First-principles data

1. β-PbO2 in P42/mnm: r2SCAN (remark: without LO-TO splitting) highest-frequency Γ mode without LO–TO splitting 639 cm⁻¹; vs experiment: highest zone-centre phonon = 653 cm⁻¹ (Raman)
2. MgZnV4O10 in Amm2: r2SCAN+U (remark: without LO-TO splitting) highest-frequency Γ mode without LO–TO splitting 1016 cm⁻¹
3. MnAlCr4S8 in F-43m: r2SCAN (remark: without LO-TO splitting) highest-frequency Γ mode without LO–TO splitting 389 cm⁻¹
4. SnP3O9 in No. 149: r2SCAN (remark: without LO-TO splitting) highest-frequency Γ mode without LO–TO splitting 1356 cm⁻¹
5. NbAlO4 in No. 30: r2SCAN (remark: without LO-TO splitting) highest-frequency Γ mode without LO–TO splitting 883 cm⁻¹
6. MgPd3O6 in Cmmm: r2SCAN (remark: without LO-TO splitting) highest-frequency Γ mode without LO–TO splitting 729 cm⁻¹
7. wurtzite-stannite ZnCu2SiSe4: r2SCAN (remark: without LO-TO splitting) highest-frequency Γ mode without LO–TO splitting 413 cm⁻¹
8. cubic V2ZrO7 in No. 205: r2SCAN (remark: without LO-TO splitting) highest-frequency Γ mode without LO–TO splitting 1046 cm⁻¹; vs experiment: highest zone-centre phonon = 1023 cm⁻¹ (powder, 295 K, Raman)
9. CsGdTe4 in P4/nbm: r2SCAN+rVV10 (remark: without LO-TO splitting) highest-frequency Γ mode without LO–TO splitting 179 cm⁻¹
10. Pd3Rb2S4 in No. 70: r2SCAN (remark: without LO-TO splitting) highest-frequency Γ mode without LO–TO splitting 356 cm⁻¹
11. Sc4N2Se3 in C2/m: r2SCAN (remark: without LO-TO splitting) highest-frequency Γ mode without LO–TO splitting 719 cm⁻¹
12. Ruddlesden–Popper Cr3Sr4O10: r2SCAN+U (remark: without LO-TO splitting) highest-frequency Γ mode without LO–TO splitting 623 cm⁻¹
13. ordered Fe2Ga0.5Al2.5 in No. 47: r2SCAN (remark: has imaginary modes; without LO-TO splitting) highest-frequency Γ mode without LO–TO splitting 402 cm⁻¹
14. double perovskite ReCa3O6: PBEsol+U (remark: without LO-TO splitting) highest-frequency Γ mode without LO–TO splitting 785 cm⁻¹
15. fluckite (CaMn(HAsO4)2·2H2O): r2SCAN+U+rVV10 (remark: without LO-TO splitting) highest-frequency Γ mode without LO–TO splitting 3650 cm⁻¹
16. SrMoB2O6 in No. 148: r2SCAN+U (remark: without LO-TO splitting) highest-frequency Γ mode without LO–TO splitting 1200 cm⁻¹